Computed values

According to LAK, the neutral point defect v_P (site 3 of 4) in InAl2P3 (Pmm2, no. 25) (simulation box of 24 atoms) has a computed maximum bandgap in the neighbourhood of the Fermi energy of 0.881 eV and a computed ε(lowest unoccupied) − ε(highest occupied) of 0.000 eV.

According to PBE0, Ge substituting for Al in ScAlO3 (R32) (1 in 8) has a computed maximum bandgap in the neighbourhood of the Fermi energy of 3.479 eV, a computed ε(lowest unoccupied) − ε(highest occupied) of 1.901 eV, a net spin magnetic moment per cell of 1 μ_B and a maximum local spin moment of 0.347 μ_B.

According to DFT-HSE06, Y4As3F3 (P2/m, no. 10) has a computed maximum bandgap in the neighbourhood of the Fermi energy of 0.693 eV and a computed ε(lowest unoccupied) − ε(highest occupied) of 0.693 eV.

At the HSE06@PBE level, ordered Ge0.5Si0.5O2 (P21/c, no. 14) shows a computed maximum bandgap in the neighbourhood of the Fermi energy of 4.966 eV and a computed ε(lowest unoccupied) − ε(highest occupied) of 4.966 eV.

According to RPBE, In5AlN6 (R3, no. 146) has a computed maximum bandgap in the neighbourhood of the Fermi energy of 0.413 eV and a computed ε(lowest unoccupied) − ε(highest occupied) of 0.413 eV.

According to PBE0, Al4P3As (R3m) has a computed maximum bandgap in the neighbourhood of the Fermi energy of 2.726 eV and a computed ε(lowest unoccupied) − ε(highest occupied) of 2.726 eV.

At the DFT-PBE level, a neutral Ge-on-Si antisite in Si2GeO6 (C2) (36-atom cell) shows a computed maximum bandgap in the neighbourhood of the Fermi energy of 4.328 eV and a computed ε(lowest unoccupied) − ε(highest occupied) of 4.328 eV.

According to optB88-vdW, Ga2AlN3 (P3m1, no. 156) (biaxially strained by +4.5% in the (0001) plane ({111} in cubic notation)) has a computed maximum bandgap in the neighbourhood of the Fermi energy of 1.754 eV and a computed ε(lowest unoccupied) − ε(highest occupied) of 1.754 eV. When Ga2AlN3 (alloy, P63mc) is measured, the band gap is 4.09 eV (film, photoluminescence peak).

At the DFT-PBE level, Mg2TiGeO6 (R3) shows a computed maximum bandgap in the neighbourhood of the Fermi energy of 3.191 eV and a computed ε(lowest unoccupied) − ε(highest occupied) of 3.191 eV.

According to RPBE, a neutral Ga vacancy in InGaPAs (I212121) (32-atom cell) has a computed maximum bandgap in the neighbourhood of the Fermi energy of 0.645 eV and a computed ε(lowest unoccupied) − ε(highest occupied) of 0.000 eV.

At the DFT-HSE06 level, Hf2ZrS3Se3 (P3m1, no. 156) shows a computed maximum bandgap in the neighbourhood of the Fermi energy of 1.325 eV and a computed ε(lowest unoccupied) − ε(highest occupied) of 1.325 eV.

According to DFT (LDA), Si substituting for In in InGaAl2O6 (R3) (1 in 4) has a computed maximum bandgap in the neighbourhood of the Fermi energy of 3.193 eV and a computed ε(lowest unoccupied) − ε(highest occupied) of 0.000 eV.

According to DFT (LDA), the point defect Al_Ge (site 2 of 3) in ordered Ge1.5Si1.5N4 (Pm, no. 6) (substituted fraction x = 1/6) has a computed maximum bandgap in the neighbourhood of the Fermi energy of 3.582 eV and a computed ε(lowest unoccupied) − ε(highest occupied) of 0.000 eV.

At the HSE03 level, the point defect Ti_Sc in orthorhombic LaScO3 (Pnma, no. 62) (25% Ti doping) shows a computed maximum bandgap in the neighbourhood of the Fermi energy of 3.219 eV, a computed ε(lowest unoccupied) − ε(highest occupied) of 1.796 eV, a net spin magnetic moment per cell of 1 μ_B and a maximum local spin moment of 0.804 μ_B. In the lab, undoped LaScO3 (Pnma) shows a band gap of 6.0 eV (onset of optical conductivity).

At the DFT-PBE level, HfO2 (Pca21, no. 29) shows a computed maximum bandgap in the neighbourhood of the Fermi energy of 4.367 eV and a computed ε(lowest unoccupied) − ε(highest occupied) of 4.367 eV. Experiment gives HfO2 (phase not stated) a band gap of 6.0 eV (gate oxide).

At the B3LYP level, CdS (P-3m1) shows a computed maximum bandgap in the neighbourhood of the Fermi energy of 2.011 eV and a computed ε(lowest unoccupied) − ε(highest occupied) of 2.011 eV. Experimentally, CdS (P63mc) has a band gap of 2.58 eV (at 1.3 K).

According to PBE+D3(BJ), an ultrathin sheet of BiSbSe2Te has a computed maximum bandgap in the neighbourhood of the Fermi energy of 0.936 eV and a computed ε(lowest unoccupied) − ε(highest occupied) of 0.936 eV.

At the HSE06@PBE level, K substituting for Rb in vacancy-ordered double perovskite Rb2PdCl6 (Fm-3m) (1 in 8) shows a computed maximum bandgap in the neighbourhood of the Fermi energy of 2.454 eV and a computed ε(lowest unoccupied) − ε(highest occupied) of 2.454 eV.

At the DFT (LDA) level, the point defect Lu_Sr in ordered Ba0.25Sr0.75F2 (Pm-3m, no. 221) (substituted fraction x = 1/6) shows a computed maximum bandgap in the neighbourhood of the Fermi energy of 5.821 eV and a computed ε(lowest unoccupied) − ε(highest occupied) of 0.000 eV.

At the PBE0@PBE level, KPt2S3 (R-3m, no. 166) shows a computed maximum bandgap in the neighbourhood of the Fermi energy of 2.802 eV and a computed ε(lowest unoccupied) − ε(highest occupied) of 2.802 eV.

At the DFT-HSE06 level, the point defect Mn_Cu in cuprite Cu2O (substituted fraction x = 1/32) shows a computed maximum bandgap in the neighbourhood of the Fermi energy of 1.264 eV, a computed ε(lowest unoccupied) − ε(highest occupied) of 0.682 eV, a net spin magnetic moment per cell of 4 μ_B and a maximum local spin moment of 4.210 μ_B. Experiment gives undoped Cu2O (Pn-3m) a band gap of 2.0 eV (bulk).

According to DFT-PBE, GaAl2N3 (P3m1) has a computed maximum bandgap in the neighbourhood of the Fermi energy of 2.958 eV and a computed ε(lowest unoccupied) − ε(highest occupied) of 2.958 eV. As measured, GaAl2N3 (alloy, P63mc) has a band gap of 4.87 eV (film, optical transmittance and reflectance).

At the DFT-PBEsol level, Ag substituting for Cd (site 3 of 6) in Cd6S5Se (P3m1) (4.17% Ag) (remark: doubtful: the moment doesn't fit the electron count, so bands are partly filled on this k-mesh) shows a computed maximum bandgap in the neighbourhood of the Fermi energy of 0.647 eV and a computed ε(lowest unoccupied) − ε(highest occupied) of 0.000 eV.

According to DFT-HSE06, a neutral O vacancy (site 4 of 5) in MgZn4O5 (R3m) (30-atom cell) has a computed maximum bandgap in the neighbourhood of the Fermi energy of 2.206 eV and a computed ε(lowest unoccupied) − ε(highest occupied) of 2.206 eV. Measurements on Mg0.2Zn0.8O (wurtzite, P63mc) find a band gap of 3.58 eV (film, 300 K, UV-Vis transmittance and reflectance).

According to r²SCAN+rVV10, Sc2InN3 (P-3m1) has a computed maximum bandgap in the neighbourhood of the Fermi energy of 1.160 eV and a computed ε(lowest unoccupied) − ε(highest occupied) of 1.160 eV.

At the r²SCAN0 level, the neutral point defect Zn_i in Mg2ZnS3 (Immm, no. 71) (simulation box of 30 atoms) shows a computed maximum bandgap in the neighbourhood of the Fermi energy of 2.092 eV and a computed ε(lowest unoccupied) − ε(highest occupied) of 1.002 eV.

At the DFT-HSE06 level, GeSi2 (P3m1) shows a computed maximum bandgap in the neighbourhood of the Fermi energy of 1.123 eV and a computed ε(lowest unoccupied) − ε(highest occupied) of 1.123 eV.

According to PBE0, a neutral B interstitial in Ga2BAs3 (P3m1) (24-atom cell) has a computed maximum bandgap in the neighbourhood of the Fermi energy of 0.842 eV and a computed ε(lowest unoccupied) − ε(highest occupied) of 0.000 eV.

According to WC, the neutral point defect O_i in hexagonal Li3Sb (simulation box of 24 atoms) has a computed maximum bandgap in the neighbourhood of the Fermi energy of 0.313 eV and a computed ε(lowest unoccupied) − ε(highest occupied) of 0.313 eV. Experiment gives Li3Sb (hexagonal, P63/mmc) a band gap of 1.0 eV (n-type).

According to HSE06@PBE, HgI2-type ZnCl2 has a computed maximum bandgap in the neighbourhood of the Fermi energy of 5.243 eV and a computed ε(lowest unoccupied) − ε(highest occupied) of 5.243 eV.

At the HSE06@PBE level, Mg4SnSi3N8 (C2, no. 5) shows a computed maximum bandgap in the neighbourhood of the Fermi energy of 4.074 eV and a computed ε(lowest unoccupied) − ε(highest occupied) of 4.074 eV.

At the HSE06@PBE level, the neutral point defect v_C in calcite CaCO3 (simulation box of 30 atoms) shows a computed maximum bandgap in the neighbourhood of the Fermi energy of 5.321 eV and a computed ε(lowest unoccupied) − ε(highest occupied) of 5.321 eV.